[phonons alone in r2SCAN, at 300 K] Y₂GaGe₂ in Immm: electron mean free path λ at 300 K (r2SCAN, with any SOC correction) = 5.4 nm, phonon-limited electrical resistivity at 300 K (r2SCAN, including any spin-orbit correction) = 33.52 μΩ-cm
[r2SCAN with the coupling to phonons] La4B2N5 in C2/m: Sommerfeld coefficient γ (r2SCAN, SOC-corrected where applicable) = 3.51 mJ/(mol K²)
[r²SCAN] Ca₂MgAl₂Si₃O₁₂ in P1̄: maximum directional lattice thermal conductivity at 300 K from the Boltzmann transport equation with r2SCAN = 7.29 W/(m·K)
[r2SCAN+rVV10, an upper bound] K₂TlGdI₆ in C2: ferroelectric double-well depth = 5.4 meV per atom, polarisation reversal barrier = 79.3 meV per atom
[r2SCAN, Reuss's bound at 300 K] MnGa₂Se₄ in I4̄2m: r2SCAN Reuss-averaged bulk modulus at 300 K = 39.6 GPa [experiment: MnGa2Se4 (low-pressure tetragonal phase, I-4): bulk modulus 44 GPa (high-pressure X-ray diffraction)]
[HSE] LiBeP in P4/nmm: theoretical smallest direct band-gap energy E_g,dir = 2.23 eV, density ρ = 2.02 g/cm^3, energy relative to competing phases = -131 meV per atom [experiment: density 1.98 g/cm³ (anti-PbFCl type)]
[r²SCAN] HgPb₄ in I4/m: theoretical band gap E_g = 0.0 eV
[HSE] corundum-type In₂O₃: theoretical band gap E_g = 2.7 eV [experiment: band gap 3.0 eV (corundum type, approximate)]
[HSE] RbCO₂N₃ in Pm: theoretical smallest direct band-gap energy E_g,dir = 5.08 eV, density ρ = 1.88 g/cm^3, energy relative to competing phases = 701 meV per atom
[Meep, on r2SCAN+U with the gap of HSE06] Cr2Ta2O11 in P21/m: extinction ratio of the wire grid at 193 nm = 29.1 dB, wire-grid transmission for the passed polarisation at 193 nm = 29 %
[r²SCAN] Li₂S₂ in P4₂/mnm: theoretical band gap E_g = 2.0 eV
[evGW0 from r2SCAN] MgInAlS₄ in I4̄: evGW0 direct band gap = 4.69 eV